When ordered AlP0.75As0.25 (Cm, No. 8) is calculated with HSE06@PBE, the calculated band gap Eg is 2.16 eV. We ran r2SCAN meta-GGA on NaCl-type tin selenide ([001] axis strained uniaxially by +1.5%) and found that its calculated band gap Eg is 0.00 eV. Experimentally, unstrained SnSe (layered orthorhombic, Pnma) has a band gap of 0.86 eV (298 K). We ran HSE06 hybrid DFT on GaAlO3 (Cm, No. 8) and found that its calculated band gap Eg is 4.75 eV. As measured, GaAlO3 (alloy, R-3c) has a band gap of 6.45 eV (film, XPS energy-loss onset). When TlNaBa2I6 (P4/mmm) (on the lattice of TlNaPb2I6) is calculated with HSE06@PBE, the calculated band gap Eg is 2.06 eV. When CsRbPtCl6 (F-43m, No. 216) (under 8 GPa pressure) is calculated with HSE06@PBE, the calculated band gap Eg is 2.68 eV. We ran GW (G0W0@PBE) on ruthenium disulfide (Pnnm, No. 58) and found that its calculated band gap Eg is 0.68 eV. In the lab, RuS2 (pyrite, Pa-3) shows a band gap of 1.3 eV (indirect, approximate, optical absorption). When ordered Ge0.5Sn2.5N4 (F-43m, No. 216) is calculated with HSE06@PBE, the calculated band gap Eg is 1.46 eV. When MgCd2 (C2/m) (+2% biaxial strain in the (001) plane) is calculated with r2SCAN meta-GGA, the calculated band gap Eg is 0.00 eV. We ran HSE06@PBE on Rb2PtC2 (P-3m1, No. 164) and found that its calculated band gap Eg is 1.89 eV. We ran HSE06@PBE on InGa2P3 (Cmc21) (+2% uniaxial strain along [100]) and found that its calculated band gap Eg is 1.73 eV. When Na5CoSO2 (P4/mmm, No. 123) ((001) plane strained biaxially by -1%) is calculated with revTPSS, the calculated band gap Eg is 0.88 eV. When Cu2MnSn (Cmcm, No. 63) ((100) plane strained biaxially by -0.75%) is calculated with DFT (PBEsol), the calculated band gap Eg is 0.00 eV.